[r2SCAN meta-GGA] InRhCoTi in F-43m: K_0 = 171 GPa
[r2SCAN meta-GGA] PdSb2O6 in P-31m: K_0 = 140 GPa
[r2SCAN+U] Mo4Cr2O9 in Pbcn: K_0 = 216 GPa
[r2SCAN+rVV10] SnLa2Sb in Cmcm: K_0 = 58 GPa
[r2SCAN meta-GGA] BeSO4 in I-4: K_0 = 36 GPa
[r2SCAN+U] WCu2Sr3O9 in P-3m1: K_0 = 157 GPa
[r2SCAN meta-GGA] In3CuO6 in Ia-3: K_0 = 166 GPa
[r2SCAN+U] MnCo2ZnO4 in I-42m: K_0 = 138 GPa
[DFT (PBEsol)] LiMnC in P4/nmm: K_0 = 129 GPa
[r2SCAN+rVV10] HfBaSeS2 in Pnma: K_0 = 73 GPa
[r2SCAN+U] Mn4O8H3 in P1: K_0 = 162 GPa
[r2SCAN+U] Fe3AsO6 in Cm: K_0 = 52 GPa
[r2SCAN meta-GGA] V3C2 in Cmcm: K_0 = 288 GPa
[r2SCAN meta-GGA] InV6Sb in Pm-3: K_0 = 114 GPa
[r2SCAN meta-GGA] Ti3SiC2 in P63/mmc: K_0 = 194 GPa; vs experimental value: bulk modulus 185.6 GPa
[r2SCAN meta-GGA] ditungsten trinitride in Cm: K_0 = 287 GPa